Calculated properties

With PET-OMat-S (machine-learned potential), we obtain for Zr$_{5}$Mo in C2/m ((001) biaxial strain, ε = -1.2%) a volume of 21.6 Å³ per atom.

With SCAN, we obtain for HfRh$_{4}$Zn$_{2}$Si in P4/mmm a density of states within about 0.2 eV of the Fermi level of 0.202 states/eV per atom.

Calculations on AlV$_{3}$O$_{6}$ in R3 with DFT (PBEsol) (remark: not the ground state) yield an elastic constant C13 of -0.45 GPa, an elastic constant C33 of 200.0 GPa, an elastic constant C44 of 101.6 GPa, a largest spin moment on one atom of 1.601 μB, a Poisson's ratio (Hill average) of 0.006 and a longitudinal speed of sound in a polycrystal of 4.873 km/s.

With r2SCAN meta-GGA, we obtain for Rb$_{2}$MgZnF$_{6}$ in Fm$\bar{3}$m a mean lattice thermal conductivity at 300 K of 3.874 W/(m K) and a mean lattice thermal conductivity at 300 K with a single isotope of each element of 3.903 W/(m K).

As measured, In2S3 (R-3c) has a volume of 21.83 Å³/atom (diffraction). With DFT (PBEsol), we obtain for In$_{2}$S$_{3}$ in Pbcn a volume of 21.2 Å³ per atom.

Calculations on ScIn2AlN4 in Cmmm with PBEsol on HSE06 bands with spin–orbit coupling yield an electron mobility at 300 K (mean over directions) of 644.0 cm²/(V s), an electron mobility at 300 K (along the stress) of 650.3 cm²/(V s) and an electron mobility at 300 K (across the stress, on average) of 640.9 cm²/(V s).

With r2SCAN meta-GGA, we obtain for ordered Mg$_{0.25}$Hg$_{0.75}$S in I$\bar{4}$2m a formation energy of -0.58 eV per atom.

With DFT (PBEsol), we obtain for SrIrCoB$_{2}$ in I$\bar{4}$m2 a calculated band gap of 0.00 eV.

Calculations on Cd2GaBiO6 in R3 (on the lattice of Cd2AlBiO6) with r2SCAN meta-GGA yield a lowest optical phonon at the zone centre (negative if imaginary) of 96.09 cm⁻¹.

With HSE06 hybrid DFT, we obtain for AgInTeSe in P1 a density of states within about 0.4 eV of the Fermi level of 0.271 states/eV per atom.

Calculations on B3 MgTe with PET-MAD-S 1.6+D3(BJ) (machine-learned potential) yield an energy relative to the R3m structure of -0.20 meV/atom.

With SCAN+rVV10, we obtain for VGaF$_{6}$ in R$\bar{3}$ (lattice fixed to that of NiGaF$_{6}$) a largest spin moment on one atom of 1.850 μB.

With DFT (PBEsol), we obtain for Ga$_{3}$PAsSb in Imm2 a shear modulus (Hill average) of 40.24 GPa, a Young's modulus (Hill average) of 100.6 GPa, a Poisson's ratio (Hill average) of 0.250, a Vickers hardness (empirical estimate) of 6.077 GPa and a longitudinal speed of sound in a polycrystal of 4.849 km/s.

With r2SCAN meta-GGA, we obtain for Ba$_{2}$Cu$_{3}$Ga in Pmm2 a formation energy of -0.09 eV per atom.

With DFT (PBEsol), we obtain for Sr$_{2}$CuN$_{2}$ in I4/mmm a volume of 17.7 Å³ per atom.

With r2SCAN meta-GGA, we obtain for SnSi11 in P-4m2 a density of 2.796 g/cm³, a mean distance to the nearest neighbour of 2.381 Å, a lattice constant a of 3.906 Å, a lattice constant c of 16.64 Å and a mean distance from the Sn site to its 4 nearest neighbours of 2.537 Å.